Calculated properties

| compound | space group | system | method | remark | result | experimental value |
|---|---|---|---|---|---|---|
| In2B2O4SeS | Cm | - | r2SCAN | - | calculated direct band gap 1.764 eV | - |
| BeCd3Te3Se | R3m | - | Hartree-Fock+SOC | - | enthalpy of mixing ΔH_mix from the P-43m end members BeCd3Se4 and BeCd3Te4 15.04 meV/atom | - |
| Ce3 Ga1 N1 | Pm-3m, no. 221 | - | MACE-MPA-0 (machine-learned potential) | - | E_form -0.8 eV atom⁻¹ | - |
| Cu2YGaSe4 | I-42m | - | HSEsol | - | volume 24 A^3/atom | - |
| Ag1 Cd2 In1 Se4 | I-42m, no. 121 | - | PBEsol | doubtful: the gap is so narrow that the bands may be inverted | me* 0.03 m_e | - |
| Ba2 Br3 I1 O8 | C2, no. 5 | - | PBEsol | - | static relative permittivity 7 | - |
| Au4 Bi1 In2 Sb1 | Fmmm, no. 69 | - | PET-OMat-S (machine-learned potential) | without LO-TO splitting | highest Γ-point phonon frequency 126 cm^-1 | - |
| RbGeH3 | P21/m | - | LDA | - | me* 0.89 m_e | - |
| S1 Zn1 | P3m1, no. 156 | biaxially strained by -1.5% in the (10-10) plane | r2SCAN | without LO-TO splitting | highest Γ-point phonon frequency 350 cm^-1 | unstrained S1 Zn1 (F-43m): highest zone-centre phonon = 277.5 cm⁻¹ (16 K, Raman scattering) |
| Ca1 Cd1 Se4 Zn2 | Pmm2, no. 25 | - | DD-PBE0 | - | calculated bandgap energy 2.4 eV | - |
| AlAs | P42/mnm | -3.6% uniaxial strain along [110] | PET-OMat-S (machine-learned potential) | - | volume 24 A^3/atom | unstrained AlAs (F-43m): volume = 22.67 Å³/atom (diffraction) |
| Al4 As1 Ga2 Sb5 | P3m1, no. 156 | - | r2SCAN | - | E_form -0.3 eV atom⁻¹ | - |
| Al1 As4 In4 P1 | R3m, no. 160 | -3% strain applied along the [11-20] axis | r2SCAN+rVV10 | - | volume 26 A^3/atom | - |
| Al3 Pt1 Rh2 | P4/mmm, no. 123 | - | optB86b-vdW | - | calculated bandgap energy 0.0 eV | - |
| C1 Mg1 N2 | R-3m, no. 166 | at 16 GPa | r2SCAN | - | lattice constant a 3.078 Å; c-axis lattice parameter 13.95 Å; density 2.799 g/cm3; mean NN distance 1.434 Å; minimum first-shell coordination distance d_min of N 1.214 Å; maximum first-shell bond length around nitrogen 1.214 Å | C1 Mg1 N2 (R-3m) at ambient pressure: a = 3.273, c = 14.128 Å (powder X-ray diffraction) |
| Mg1 Zn1 Zr1 | P4/nmm, no. 129 | biaxially strained by +3.6% in the (001) plane | BEEF-vdW | - | lowest Γ-point phonon frequency excluding acoustic modes (imaginary reported as negative) 57.70 cm^-1 | - |